[GGA-PBEsol] CaTi2S4 (I41/amd): total magnetic moment per atom = 0.23 μB/atom
[LDA] rhombohedral FeNi (R-3m): total magnetic moment per atom = 1.55 μB/atom [experimental value: Fe0.5Ni0.5 (alloy, Fm-3m): saturation moment per atom 1.65 μB (magnetisation)]
[PW91] NiCoIn (P63/mmc): total magnetic moment per atom = 0.32 μB/atom
[LDA] Ca3Mn2O7 (Cmcm), -1.2% biaxial strain in the (001) plane: total magnetic moment per atom = 0.50 μB/atom